When SnGeMnTe4 [Cm] is calculated with rVV10, the magnetic moment per atom is 0.54 μ_B/atom.
When hexagonal Tm$_2$In [#194] is calculated with HISS (remark: doubtful: the cells may be in different spin or electronic states, so their differences needn't come from the stated change), the magnetic moment per atom is 0.93 μ_B/atom.
When cubic Ni$_8$N [#225] is calculated with r²SCAN+SOC, the magnetic moment per atom is 0.39 μ_B/atom.
We ran r2SCAN meta-GGA on orthorhombic Ti$_3$Mg$_5$ [#47] and found that its magnetic moment per atom is 0.44 μ_B/atom.
When tetragonal ScMn$_2$Si$_2$ [#139] is calculated with DFT-LDA, the magnetic moment per atom is 0.64 μ_B/atom.
When CsCl-type MnPd (+5.4% shear strain between [110] and [001]) is calculated with rVV10 (remark: not the ground state), the magnetic moment per atom is 2.19 μ_B/atom.
We ran WC on Mn2Co3Al [Cmmm] (+0.75% biaxial strain in the (100) plane) and found that its magnetic moment per atom is 1.34 μ_B/atom.
We ran HSE06 hybrid DFT on Sr2MnSnO6 [I4/m] (+2.4% biaxial strain in the (001) plane) and found that its magnetic moment per atom is 0.30 μ_B/atom.
When monoclinic Pt$_8$NiAg [#10] is calculated with PBEsol+SOC, the magnetic moment per atom is 0.11 μ_B/atom.
When cubic Co$_2$Si (dicobalt silicide) [#225] (+2% biaxial strain in the (001) plane, other dimensions held) is calculated with r2SCAN meta-GGA, the magnetic moment per atom is 0.40 μ_B/atom.
When tetragonal MgCoO$_2$ [#123] is calculated with BLYP (remark: not the ground state), the magnetic moment per atom is 0.54 μ_B/atom.
When tetragonal VSn$_3$ [#139] is calculated with DFT-LDA, the magnetic moment per atom is 0.69 μ_B/atom.
When alpha-Sr$_2$VO$_4$ (+1% biaxial strain in the (001) plane) is calculated with rMS-RPBEl, the magnetic moment per atom is 0.14 μ_B/atom.
When cubic Fe$_3$ZnC [#221] is calculated with r2SCAN meta-GGA, the magnetic moment per atom is 1.40 μ_B/atom.
When tetragonal Sr$_2$Fe$_2$OS$_2$H$_2$ [#139] (on the lattice of Sr2Fe2OS2F2) is calculated with r²SCAN+rVV10, the magnetic moment per atom is 0.89 μ_B/atom.
We ran r²SCANh on NaRuF6 [R-3, No. 148] ((0001) plane strained biaxially by +1%, remaining dimensions unchanged) and found that its magnetic moment per atom is 0.38 μ_B/atom.
We ran r2SCAN meta-GGA on rhombohedral Zr$_2$Cu$_3$Ga [#166] and found that its magnetic moment per atom is 0.42 μ_B/atom.
We ran DFT (PBEsol) on tetragonal Ba$_2$V$_2$Se$_2$OF$_2$ [#139] (-1.5% uniaxial strain along [100]) (remark: not the ground state; doubtful) and found that its magnetic moment per atom is 0.03 μ_B/atom.
When orthorhombic V$_2$TiMoS$_8$ [#25] is calculated with DFT-LDA, the magnetic moment per atom is 0.08 μ_B/atom.
We ran CAM-B3LYP on tetragonal MnBeZn$_2$O$_4$ [#121] (-2.4% uniaxial strain along [110], other dimensions held) and found that its magnetic moment per atom is 0.62 μ_B/atom.
When orthorhombic Ti$_2$MnFePt$_4$ [#65] is calculated with DFT-LDA, the magnetic moment per atom is 0.69 μ_B/atom.
When Heusler MnFe$_2$Ge is calculated with HLE17, the magnetic moment per atom is 1.83 μ_B/atom. Experiment gives MnFe2Ge (alloy, P63/mmc) a saturation moment per atom of 1.375 μB (saturation magnetization).
We ran DFT (PBEsol) on VWO5 [P4/n] and found that its magnetic moment per atom is 0.14 μ_B/atom.
When LaPdMnGe2 [I-4m2] (at 20 GPa) is calculated with r2SCAN meta-GGA, the magnetic moment per atom is 0.80 μ_B/atom.